According to HISS, B2 PdCu (#221) (remark: without LO-TO splitting) has a highest optical phonon frequency at Γ of 210 1/cm.
Measurements on BP (zinc blende, F-43m) find a highest zone-centre phonon of 794 cm⁻¹ (300 K, Raman scattering). According to HSE, tetragonal boron phosphide (BP) (#136) (remark: without LO-TO splitting) has a highest optical phonon frequency at Γ of 888 1/cm.
At the rVV10 level, trigonal TaMoS3Te (#156) (+2% biaxial strain in the (0001) plane, other dimensions held) (remark: without LO-TO splitting) shows a highest optical phonon frequency at Γ of 400 1/cm.
According to SevenNet-l3i5 (machine-learned potential), In3Ga3AlP7 (R3m) (remark: without LO-TO splitting) has a highest optical phonon frequency at Γ of 397 1/cm.